orthorhombic Pb2BrF3 in Pmn2_1
functional: HSE06
calculated minimum vertical gap between the valence and conduction bands: 4.39 eV

tetragonal FeW6P2 in P-4m2, spin polarisation off
functional: r²SCAN
mean atomic volume: 15 Å^3/atom

orthorhombic FeMn5P3 in Ama2
functional: GGA-PBE
density ρ: 6.73 g/cm^3
decomposition energy (negative if stable): 59 meV per atom
atomisation energy per atom: 4.35 eV per atom
N(EF): 0.70 per eV per atom

LiReO3 in R3c
functional: HSE06
calculated VBM–CBM gap: 0.4 eV

orthorhombic OsW3B2 in Fmm2
functional: r²SCAN
net spin moment: 0.0 μB/atom

cubic TiRu2Si in Fm-3m
functional: r²SCAN
calculated minimum vertical gap between the valence and conduction bands: 0.70 eV

r-BS in R-3m
functional: HSE06
calculated VBM–CBM gap: 3.3 eV
experiment: optical gap = 3.1 eV (rhombohedral (r-BS), powder, absorption onset at 400 nm, p-type, UV-vis absorption)

Sc3Hf2Pt3 in P63/mcm
functional: r²SCAN
net spin moment: 0.0 μB/atom

Sr2FeRuO6 in R-3
functional: r2SCAN+U
maximum atomic magnetic moment μ_max: 3.93 μB
magnetisation μ0M: 0.00 T
ferromagnetic stabilization energy relative to the lowest competing magnetic order: -68 meV per magnetic atom

monoclinic platinum disulfide in P2_1/c
functional: r2SCAN+D4
mean atomic volume: 20 Å^3/atom
experiment: PtS2 (P-3m1): volume = 18.26 Å³/atom (diffraction)

ReO3-type NbCaF6
functional: r²SCAN
enthalpy of formation: -3.6 eV per atom

orthorhombic TaCu2KSe4 in Ama2
functional: r2SCAN+rVV10
density ρ: 5.44 g/cm^3
decomposition energy (negative if stable): -2 meV per atom
atomisation energy per atom: 4.37 eV per atom